We ran GGA-PBEsol on RuRh3Pt4 (P4/mmm, No. 123) and found that its mean density of states in a window of roughly ±0.2 eV centred on EF is 1.262 states/eV per atom.

When Rb2AcYS4 (P2/m, No. 10) is calculated with rMGGAC (remark: doubtful), the electron band mass is 0.61 mₑ.

When Y6AsPSe4 (C2/m, No. 12) is calculated with GGA-PBEsol, the bulk modulus B is 86 GPa.

When AgInAl3 (I4mm, No. 107) is calculated with DFT-LDA (remark: doubtful), the mean density of states in a window of roughly ±0.4 eV centred on EF is 0.275 states/eV per atom.

We ran GGA-PBEsol on zinc-blende copper(II) oxide and found that its V/N is 11.0 Å3/atom. In the lab, CuO (C2/c) shows a volume of 9.85 Å³/atom (diffraction).

When NbMoRuPt (Pmmm, No. 47) is calculated with GGA-PBEsol, the V/N is 15.1 Å3/atom.

We ran PET-OMat-S (machine-learned potential) on cadmium cyanamide (R-3m, No. 166) and found that its V/N is 13.7 Å3/atom. When it is measured, the volume is 13.10 Å³/atom (diffraction).

We ran GGA-PBEsol on 4H-Ag (P63/mmc) (-2.4% uniaxial strain along [11-20]) and found that its V/N is 16.6 Å3/atom. In experiments on unstrained Ag (P63/mmc), the volume is 18.04 Å³/atom (diffraction).

When CrFeCoSi (F-43m) is calculated with OFR2 (remark: doubtful), the total magnetic moment per atom is 0.74 μ_B/atom. Measurements on CrFeCoSi (alloy, Fm-3m) find a saturation moment per atom of 0.705 μB (saturation magnetization).

When In3GaP2As2 (Amm2, No. 38) (+1.12% shear deformation between [100] and [010]) is calculated with GW (G0W0 from HSE06), the calculated band gap is 0.97 eV.

We ran r²SCAN on In2Ga3As3P2 (R3m, No. 160) and found that its V/N is 24.0 Å3/atom.

We ran r2SCAN+D3(BJ) on YSeI (Pmmn) (-2% biaxial strain in the (001) plane) and found that its lowest Γ-point phonon frequency excluding acoustic modes (imaginary reported as negative) is 41.15 cm⁻¹.

We ran GGA-PBEsol on MoPt2 (Immm, No. 71) ((100)-plane biaxial strain: -0.8%) and found that its lowest Γ-point phonon frequency excluding acoustic modes (imaginary reported as negative) is 114.1 cm⁻¹.

We ran SOGGA11 on ScTiCu4Al2 (P4/mmm, No. 123) and found that its calculated band gap is 0.00 eV.

When yttrium pyrosilicate (C2/m, No. 12) (in the Sc2Si2O7 lattice) is calculated with GGA-PBEsol, the calculated direct band gap is 5.217 eV.

We ran GGA-PBEsol on MgScZr (P3m1, No. 156) (remark: without LO-TO splitting) and found that its ω_max(Γ) is 227 cm⁻¹.